Simulation summary

Compound  Symmetry  System  Method  Remark  Result  experimental value
Al2MnO4 spinel  Fd-3m, cubic  point defect V_O^{×}, 56-atom supercell  r2SCAN meta-GGA  -  net spin moment of the cell 0.000 μB; largest spin moment on one atom 4.004 μB  -
Sn2SiGe3  P3m1, trigonal  point defect V_Sn^{×} (site 1 of 4), relative to the pure elements, supercell of 36 atoms  MACE-MPA-0 (machine-learned potential)  -  defect formation energy 1.82 eV  -
TiZr3HfN5  Imm2, orthorhombic  -  r2SCAN+rVV10  doubtful: it includes the strain energy of another functional's geometry  energy of formation -2.04 eV per atom  -
HfSSe  P3m1  sheet, 1 layer  r2SCAN meta-GGA  doubtful  electron affinity 4.96 eV  -
NbHf2C3  Immm, orthorhombic  -  r2SCAN meta-GGA  doubtful: it includes the strain energy of another functional's geometry  energy of mixing from HfC and NbC in the Fm-3m structure -19.70 meV/atom  -
ordered Si0.75Ge0.25O2  C2/m, monoclinic  -  DFT (PBE)  doubtful: it includes the strain energy of another functional's geometry  energy of formation -2.34 eV per atom  -
ordered Ga0.75Al0.25Sb(010) surface  Cm, monoclinic  4.3-Å-thick slab  PBE+D4  -  ionization potential 4.87 eV  -
Sc2GaInN4  P3m1, trigonal  point defect O_N (next to 3 In and 1 Sc), site fraction 1/16  r2SCAN meta-GGA  -  lattice constant a 3.471 Å; lattice constant c 10.73 Å; mean distance from the doped site to its 4 nearest neighbours 2.176 Å; change in volume per atom 0.554 %  -
L10 FePt  P4/mmm  (110) surface, 9.5 Å film  DFT (PBE)  doubtful: it includes the strain energy of another functional's geometry  surface energy 2.17 J/m²  -
Zn2Ga2InAlO8  Pm, monoclinic  -  DFT-LDA  -  volume 10.7 Å³ per atom  -
BP  P63/mmc  sheet, 1 layer  DFT (PBE)  -  ionization potential 5.02 eV  -
PtNiSi2  -  (010) film, about 12 Å thick (on the ordered crystal's own axes), with Pd for the outermost Pt  DFT (PBEsol)  -  work function 4.43 eV  -
In3P2Sb  I-4m2, tetragonal  -  DFT-LDA  doubtful: it includes the strain energy of another functional's geometry  energy of formation -0.14 eV per atom  -
ordered AlTe0.5Se0.5  -  point defect Sb_Se in a sheet, site fraction 1/9  HSE06@PBE  doubtful  ionization potential 5.50 eV  -
NiPdCo(11-20) surface  P3m1, trigonal  5.2-Å-thick slab  DFT (PBEsol)  -  surface energy 2.19 J/m²  -
Ga3InP2Sb2  Fmm2, orthorhombic  -  PET-MAD-S 1.6 (machine-learned potential)  -  energy of formation -0.28 eV per atom  -
Be4Se3S  P-43m  neutral Be vacancy, 64-atom cell  DFT-LDA  doubtful: the moment doesn't fit the electron count, so bands are partly filled on this k-mesh  net spin moment of the cell 1.259 μB; largest spin moment on one atom 0.156 μB  -
ordered Al0.5Ga0.5As(010) surface  Cm, monoclinic  6.0-Å-thick slab  optB88-vdW  doubtful: it includes the strain energy of another functional's geometry  surface energy 0.78 J/m²  -
hcp Cd  P63/mmc  (0001) surface, 15.9 Å film  PW91  -  calculated band gap 0.00 eV  bulk Cd (P63/mmc): band gap = 0 eV (a metal, no gap)
AgCu2Al  P3m1  neutral Ag vacancy, 36-atom cell  r2SCAN meta-GGA  -  density of states within about 0.4 eV of the Fermi level 0.308 states/eV per atom  -
ordered Zr0.5Ti0.5O2(100) surface  I-4m2, tetragonal  9.7-Å-thick slab  PET-OMat-S (machine-learned potential)  -  surface energy 0.71 J/m²  -
ordered ZrSi1.5Ge0.5  C2, monoclinic  -  PET-OMat-S (machine-learned potential)  -  volume 17.2 Å³ per atom  -
C49 HfSi2  -  point defect V_Hf^{×}, 30-atom supercell  WC  -  density of states within about 0.4 eV of the Fermi level 0.224 states/eV per atom  -
α-GaTe  -  2D slab, layer number N = 1  PET-OMAD-S+D3(BJ) (machine-learned potential)  -  energy of formation -0.14 eV per atom  -
Si4CGe3  R3m, rhombohedral  point defect Co_Si (next to 1 C), site fraction 1/16  DFT (PBEsol)  -  density of states within about 0.4 eV of the Fermi level 0.185 states/eV per atom  -
zinc-blende ZnSe  F-43m, cubic  point defect V_Se^{×}, 32-atom supercell  DFT (PBEsol)  -  mean outward shift of the defect site's first shell of neighbours -0.387 Å; largest shift of a host atom 0.387 Å  -
C15 W2Hf  Fd-3m, cubic  point defect V_W^{×}, 24-atom supercell  r2SCAN meta-GGA  -  density of states within about 0.4 eV of the Fermi level 0.632 states/eV per atom  -
w-BN(10-10) surface  P6_3mc, hexagonal  4.4-Å-thick slab  vdW-DF2  -  ionization potential 5.97 eV  -
ZrMoTeO8  P3m1  -  PBE+D3(BJ)  -  calculated smallest direct gap 3.294 eV  -
AlMg  P2/m, monoclinic  point defect Li_Mg (13-fold site), dopant: Li, 16.7%  DFT (PBE)  -  density of states within about 0.4 eV of the Fermi level 0.385 states/eV per atom  -
Ir3RuO8(100) surface  Cmmm, orthorhombic  9.5-Å-thick slab  DFT (PBEsol)  -  work function 5.91 eV  -
ordered Sc0.5In0.5N  P3m1, trigonal  point defect V_In^{×} (site 2 of 3), relative to the pure elements, supercell of 36 atoms  DFT (PBE)  doubtful  defect formation energy 4.45 eV  -